Within r2SCAN meta-GGA, InAl$_{2}$NAs$_{2}$ in I$\bar{4}$m2 (remark: doubtful: it includes the strain energy of another functional's geometry) is found to have an E$_{form}$ of -0.5 eV/atom.
Within SCAN, In$_{3}$PAs$_{2}$ in P3m1 (-1.5% (0001) biaxial strain) (remark: doubtful: so small a gap may close between the k-points) is found to have a computed band gap of 0.0 eV. When unstrained In3PAs2 (alloy, F-43m) is measured, the band gap is 0.7 eV (0 K, transmission edge and photoluminescence).
Within rev-vdW-DF2, GeBiGaTe$_{4}$ in R3m (+2% (0001) biaxial strain) (remark: doubtful) is found to have a density of states within about 0.2 eV of the Fermi energy of 0.267 states/eV per atom.
ZrGa$_{3}$ in I4/mmm was studied in r2SCAN meta-GGA, where its density of states within about 0.2 eV of the Fermi energy equals 0.253 states/eV per atom and its average electron speed at the Fermi level equals 8.025 10⁵ m/s.
beta-Fe$_{2}$PO$_{5}$ was studied in PET-OMat-S (machine-learned potential), where its volume equals 11 Å³ per atom. In the lab, it shows a volume of 11.08 Å³/atom (293 K, diffraction).
Within PET-MAD-S 1.6 (machine-learned potential), Sn2GeSi2 in R3m (-1% biaxial strain in the (0001) plane) is found to have a total energy per atom referenced to zero strain of 2.110 meV/atom and a mean in-plane stress σ$_{∥}$ (positive = tensile) of -1.283 GPa.
Within PBE+D3(BJ), ZrSnSe4 in P-3m1 (-1% biaxial strain in the (0001) plane) is found to have a total energy per atom referenced to zero strain of 2.296 meV/atom and a mean in-plane stress σ$_{∥}$ (positive = tensile) of -1.369 GPa.
MoW$_{2}$NbC$_{4}$ in Pmm2 was studied in DFT (PBEsol), where its density of states within about 0.2 eV of the Fermi energy equals 0.361 states/eV per atom.
Within r2SCAN+rVV10, In$_{2}$Al$_{4}$N$_{3}$Sb$_{3}$ in P3m1 is found to have a density of states within about 0.4 eV of the Fermi energy of 0.250 states/eV per atom.
Within DFT (PBE), GeTaCSn in Pmm2 (pressure: 5 GPa) is found to have a density of states within about 0.2 eV of the Fermi energy of 0.505 states/eV per atom.
Within EAM (force field), CoCu in I4$_{1}$/amd is found to have a c$_{44}$ of 97.42 GPa, a ν$_{VRH}$ of 0.313, a speed of sound (longitudinal, polycrystalline) of 5.047 km s⁻¹, a polycrystalline shear wave velocity of 2.632 km s⁻¹ and a Debye temperature derived from elastic moduli of 389.2 K.
Within SevenNet-l3i5 (machine-learned potential), ScGe$_{2}$TaO$_{6}$ in Fm$\bar{3}$m (pressure: 16 GPa) is found to have a volume of 12 Å³ per atom.
Within DFT (PBEsol), B1 AlN (uniaxially strained by +2% along [111], zero transverse strain) is found to have a total energy per atom referenced to zero strain of 6.417 meV/atom and a σ$_{uniaxial}$ (tensile > 0) of 13.06 GPa.
kyanite (Al2SiO5) in P-1 was studied in DFT (PBEsol), where its computed band gap equals 5.5 eV. Experimentally, it has a band gap of 9.4 eV (kyanite, 300 K, normal-incidence specular reflectance).
Within PET-OMat-S (machine-learned potential), Ga2AlAs2Sb in P3m1 (+0.5% uniaxial strain along [11-20]) (remark: without LO-TO splitting) is found to have a maximum zone-center phonon frequency (no LO-TO splitting) of 320 1/cm.
ordered Sc$_{0.5}$In$_{0.5}$N in P3m1 (+1.5% (0001) biaxial strain) was studied in DFT (PBEsol) (remark: without LO-TO splitting), where its maximum zone-center phonon frequency (no LO-TO splitting) equals 545 1/cm.
Within MACE-MPA-0 (machine-learned potential), ordered Hf$_{0.5}$Zr$_{0.5}$NbO$_{4}$ in Pm is found to have an E$_{form}$ of -3.1 eV/atom.
Within r2SCAN meta-GGA, a two-dimensional (2D) nanosheet of TiSnTaS$_{6}$ is found to have a density of states within about 0.2 eV of the Fermi energy of 0.196 states/eV per atom.
Fe$_{2}$RuNi in R$\bar{3}$m was studied in SevenNet-0 (machine-learned potential), where its volume equals 12 Å³ per atom.
Within Stillinger-Weber (force field), ordered CdS$_{0.2}$Te$_{0.8}$ in R3m is found to have a volume of 32 Å³ per atom.
Within DFT (PBEsol), Rb$_{2}$PbClF$_{6}$ in Fm$\bar{3}$m is found to have an E$_{form}$ of -1.9 eV/atom.
Within Stillinger-Weber (force field), ordered Hg$_{0.5}$Zn$_{0.5}$S$_{0.5}$Te$_{0.5}$ in R3m is found to have a c$_{44}$ of 21.65 GPa, a ν$_{VRH}$ of 0.336, a speed of sound (longitudinal, polycrystalline) of 3.813 km s⁻¹, a polycrystalline shear wave velocity of 1.894 km s⁻¹ and a Debye temperature derived from elastic moduli of 211.9 K.
Zr8Mo4CN3 in P-3m1 (at 16 GPa) was studied in DFT (PBEsol), where its density of states within about 0.4 eV of the Fermi energy equals 0.841 states/eV per atom.
Within HSEsol, rutile TiO$_{2}$ in P4$_{2}$/mnm (pressure: 7.5 GPa) is found to have a computed band gap of 3.3 eV. Measurements on TiO2 (rutile, P42/mnm) at ambient pressure find a band gap of 3.0 eV.
Within PBE+D3(BJ), PtS$_{2}$ in P$\bar{3}$m1 is found to have a volume of 17 Å³ per atom. Experiment gives it a volume of 18.26 Å³/atom (diffraction).
Within DFT-LDA, CdIn2SnO6 in P-6m2 is found to have an E$_{form}$ of -1.5 eV/atom.
Na2TiF6 in P-3m1 was studied in DFT (PBE), where its density equals 2.880 g/cc, its mean nearest-neighbor separation equals 2.003 Å, its a-axis length equals 5.524 Å, its lattice constant c equals 4.534 Å and its ⟨d⟩ from the Na site to its 12 NNs equals 2.820 Å. In the lab, Na2TiF6 (hexagonal, P-3m1) shows a density of 2.78 g/cm³.
cubic CsPbF3 in Pm-3m was studied in MACE-MPA-0 (machine-learned potential), where its shear modulus (VRH average) equals 16.94 GPa, its E$_{VRH}$ equals 44.27 GPa, its c$_{11}$ equals 79.29 GPa, its c$_{12}$ equals 17.67 GPa, its c$_{44}$ equals 11.09 GPa and its ν$_{VRH}$ equals 0.307.
Fe$_{3}$TlTe$_{3}$ in P6$_{3}$/m was studied in r2SCAN meta-GGA, where its density of states within about 0.4 eV of the Fermi energy equals 0.688 states/eV per atom, its spin polarisation near the Fermi level equals 0.66 % and its maximum atom-resolved spin moment equals 2.548 μB.
ordered Ga$_{0.5}$Al$_{0.5}$Sb in Cm was studied in r2SCAN+D4, where its computed minimum vertical band gap equals 0.862 eV.
NaZnBO$_{3}$ in C2/c was studied in SevenNet-l3i5+D3(BJ) (machine-learned potential) (remark: without LO-TO splitting), where its maximum zone-center phonon frequency (no LO-TO splitting) equals 1215 1/cm.
Within DFT (PBEsol), FeCoNiAl in P4mm (+4.5% shear strain between [100] and [001]) is found to have a magnetic moment per atom of 1.1 μB/atom.